Simulation summary

Crystal; Symmetry; observed; Functional; Mean atomic volume [Å^3/atom]
hexagonal Fe2W; P63/mmc; -; DFT (PBE); 12
LiHfIrAu; F-43m; -; DFT (r2SCAN); 16
trigonal Cd(OH)2 (cadmium(II) hydroxide); P31m; Cd(OH)2 (Cm): volume 9.85 Å³/atom (diffraction); r²SCAN+D3; 10
monoclinic Fe2Cu2SeS3; C2; -; r²SCAN+rVV10; 18
orthorhombic FeCsS2; Immm; volume 28.79 Å³/atom (diffraction); r²SCAN+rVV10; 28
tetragonal BeTe (beryllium telluride); P42/mnm; -; DFT (r2SCAN); 24
tetragonal Ag2F (disilver fluoride); I4/mmm; Ag2F (P-3m1): volume 14.56 Å³/atom (diffraction); DFT (r2SCAN); 15
InTaF6; Fm-3m; -; DFT (r2SCAN); 26